DFT results

optB88-vdW predicts that a chromium dopant on a molybdenum site (Cr_Mo) in rocksaline MgMoN₂ (12.5% Cr) has a calculated largest eigenvalue gap in the neighborhood of the Fermi level of 0.383 eV and a calculated energy of the lowest unoccupied state relative to the highest occupied state of 0.383 eV.
hybrid DFT (HSE06) predicts that Eu substituting for Gd in GdNbO4 (C2/c) (1 in 4) (remark: doubtful) has a calculated largest eigenvalue gap in the neighborhood of the Fermi level of 3.562 eV. Measurements on undoped GdNbO4 (monoclinic fergusonite, C2/c) find a band gap of 4.93 eV (powder, UV-vis diffuse reflectance).
DFT (PBEsol) predicts that a strontium dopant on an yttrium site (Sr_Y) in perovskite YGaO₃ (Pnma, orthorhombic) (1 in 8) has a calculated largest eigenvalue gap in the neighborhood of the Fermi level of 3.862 eV and a calculated energy of the lowest unoccupied state relative to the highest occupied state of 0.000 eV.
HLE16 gives Cu2 O2 Sc1 Se2 Y1 (P4mm, tetragonal) a calculated largest eigenvalue gap in the neighborhood of the Fermi level of 1.316 eV and a calculated energy of the lowest unoccupied state relative to the highest occupied state of 1.316 eV.
hybrid DFT (HSE06) predicts that an iodine dopant on a chlorine site (I_Cl) in Au1 Cl1 (I4₁/amd, tetragonal) (6.25% I) has a calculated largest eigenvalue gap in the neighborhood of the Fermi level of 3.307 eV and a calculated energy of the lowest unoccupied state relative to the highest occupied state of 3.307 eV.
MN12-SX predicts that Cd2 S5 Se3 Zn6 (P3m1, trigonal) has a calculated largest eigenvalue gap in the neighborhood of the Fermi level of 1.774 eV and a calculated energy of the lowest unoccupied state relative to the highest occupied state of 1.774 eV.
hybrid DFT (HSE06) gives a bismuth dopant on a lead site (Bi_Pb) (site 1 of 2) in Cd1 Pb3 S6 Sn2 (P1̄, triclinic) (1 in 9) a calculated largest eigenvalue gap in the neighborhood of the Fermi level of 0.708 eV and a calculated energy of the lowest unoccupied state relative to the highest occupied state of 0.000 eV.
PBE0 gives an antimony dopant on a silicon site (Sb_Si) in high-pressure clinoenstatite (MgSiO₃) (1 in 12) (remark: doubtful) a calculated largest eigenvalue gap in the neighborhood of the Fermi level of 2.606 eV. In the lab, undoped MgSiO3 (enstatite, Pbca) shows a band gap of 8.8 eV (300 K, normal-incidence specular reflectance).
hybrid DFT (HSE06) gives a neutral native cesium interstitial (Csᵢ) in Cs1 O8 S2 V1 (P3̄, trigonal) (36-atom cell) (remark: doubtful) a calculated largest eigenvalue gap in the neighborhood of the Fermi level of 2.520 eV.
DFT (r2SCAN) predicts that Ge substituting for P in CsVP2S7 (C2) (1 in 6) (remark: doubtful) has a calculated largest eigenvalue gap in the neighborhood of the Fermi level of 0.391 eV.
r²SCAN+D3(BJ) predicts that Na2TlInS4 (P2/m) has a calculated largest eigenvalue gap in the neighborhood of the Fermi level of 1.044 eV and a calculated energy of the lowest unoccupied state relative to the highest occupied state of 1.044 eV.
B3LYP predicts that Ag1 As1 Cu1 O4 (I4̄, tetragonal) has a calculated largest eigenvalue gap in the neighborhood of the Fermi level of 2.433 eV, a calculated energy of the lowest unoccupied state relative to the highest occupied state of 2.433 eV and a maximum site-projected spin moment of 0.718 Bohr magnetons.
hybrid DFT (HSE06) gives a neutral O vacancy (site 3 of 4) in Ag3AsO4 (P-1) (32-atom cell) a calculated largest eigenvalue gap in the neighborhood of the Fermi level of 1.985 eV and a calculated energy of the lowest unoccupied state relative to the highest occupied state of 1.985 eV. When undoped Ag3AsO4 (P-43n) is measured, the band gap is 1.55 eV (powder, diffuse reflectance).
hybrid DFT (HSE06) predicts that a cobalt dopant on a copper site (Co_Cu) (site 2 of 2) in Cu2 Ni1 O4 Sn1 (P2/m, monoclinic) (6.25% Co) has a calculated largest eigenvalue gap in the neighborhood of the Fermi level of 1.212 eV, a calculated energy of the lowest unoccupied state relative to the highest occupied state of 1.212 eV, a net μ_spin per cell of 18 Bohr magnetons and a maximum site-projected spin moment of 2.010 Bohr magnetons.
DD-RSH-CAM gives a copper dopant on a magnesium site (Cu_Mg) (site 1 of 3) in Mg3 O8 Sc2 Si1 (Cm, monoclinic) (1 in 6) a calculated largest eigenvalue gap in the neighborhood of the Fermi level of 7.173 eV, a calculated energy of the lowest unoccupied state relative to the highest occupied state of 7.173 eV, a net μ_spin per cell of 1 Bohr magnetons and a maximum site-projected spin moment of 0.894 Bohr magnetons.
B3PW91 gives sillimanite (Al₂SiO₅) (Pnma, orthorhombic) a calculated largest eigenvalue gap in the neighborhood of the Fermi level of 7.382 eV and a calculated energy of the lowest unoccupied state relative to the highest occupied state of 7.382 eV. As measured, it has a band gap of 9.1 eV (single crystal, XPS valence edge plus core-level electron energy loss onset).
TASK predicts that Bi2 O5 Si1 (Cmc2₁, orthorhombic) has a calculated largest eigenvalue gap in the neighborhood of the Fermi level of 4.344 eV and a calculated energy of the lowest unoccupied state relative to the highest occupied state of 4.344 eV.
hybrid DFT (HSE06) predicts that a neutral Cu interstitial in BaTiP2S8 (P-3) (36-atom cell) has a calculated largest eigenvalue gap in the neighborhood of the Fermi level of 0.801 eV, a calculated energy of the lowest unoccupied state relative to the highest occupied state of 0.127 eV, a net μ_spin per cell of 1 Bohr magnetons and a maximum site-projected spin moment of 0.314 Bohr magnetons.
hybrid DFT (HSE06) gives Ga2 Li10 S7 Se1 (Cm, monoclinic) (close pair) a calculated largest eigenvalue gap in the neighborhood of the Fermi level of 3.782 eV, a calculated energy of the lowest unoccupied state relative to the highest occupied state of 3.782 eV and a pair interaction energy E_int (negative values indicate attraction) of -0.031 eV.
hybrid DFT (HSE06) predicts that As2 Cd1 (I4₁22, tetragonal) (remark: doubtful) has a calculated largest eigenvalue gap in the neighborhood of the Fermi level of 0.926 eV and a calculated energy of the lowest unoccupied state relative to the highest occupied state of 0.926 eV. As measured, it has a band gap of 1.0 eV (298 K).
CAM-B3LYP gives Zr substituting for Li (site 2 of 2) in hexagonal LiO (P63/mmc) (1 in 16) (remark: doubtful) a calculated largest eigenvalue gap in the neighborhood of the Fermi level of 4.770 eV. Measurements on undoped LiO (P63/mmc) find an optical gap of 3.0 eV (powder, 295 K, UV/Vis diffuse reflectance).
hybrid DFT (HSE06) predicts that a phosphorus dopant on a selenium site (P_Se) in Mg1 S1 Se2 Zn2 (I4̄m2, tetragonal) (1 in 10) has a calculated largest eigenvalue gap in the neighborhood of the Fermi level of 1.512 eV, a calculated energy of the lowest unoccupied state relative to the highest occupied state of 1.266 eV, a net μ_spin per cell of 1 Bohr magnetons and a maximum site-projected spin moment of 0.418 Bohr magnetons.
HSE06+D3(BJ) gives beta-GaSe (P63/mmc) a calculated largest eigenvalue gap in the neighborhood of the Fermi level of 1.888 eV and a calculated energy of the lowest unoccupied state relative to the highest occupied state of 1.888 eV. Measurements on GaSe (P63/mmc) find a band gap of 1.94 eV (photoconductivity onset).
rev-vdW-DF2 gives a neutral lead vacancy defect (Vac_Pb) (site 1 of 4) in Pb7 S1 Te6 (P1̄, triclinic) (28-atom cell) a calculated largest eigenvalue gap in the neighborhood of the Fermi level of 0.811 eV and a calculated energy of the lowest unoccupied state relative to the highest occupied state of 0.000 eV.